Computed values

silicon carbide (#156), +2% uniaxial deformation along [11̄00]
functional: GW (G₀W₀@PBE)
theoretical band gap E_g: 1.26 eV
measured: unstrained SiC (6H, P63mc): band gap = 3.02 eV (0 K, indirect)

Al1 In2 P1 Sb2 (#119)
functional: GGA-PBE
volume: 30.8 A^3/atom

rock-salt lead telluride (#225), at 3 GPa
functional: LDA
ν_VRH: 0.273
polycrystalline P-wave velocity: 3.438 km/s
v_t (polycrystal): 1.920 km/s
Debye temperature from elastic constants: 203.4 K
measured: PbTe (Fm-3m) at ambient pressure: Poisson's ratio = 0.28 (300 K, ultrasonic pulse-echo), Debye temperature = 135.9 K (diffraction, average of cation and anion sublattice values from atomic displacements, laboratory powder XRD); PbTe (NaCl type, Fm-3m) at ambient pressure: longitudinal speed of sound = 2900 m/s, transverse speed of sound = 1600 m/s

hexagonal lithium peroxide (#194)
functional: GW (G₀W₀@PBE)
theoretical band gap E_g: 5.31 eV
measured: optical gap = 3.0 eV (powder, 295 K, UV/Vis diffuse reflectance)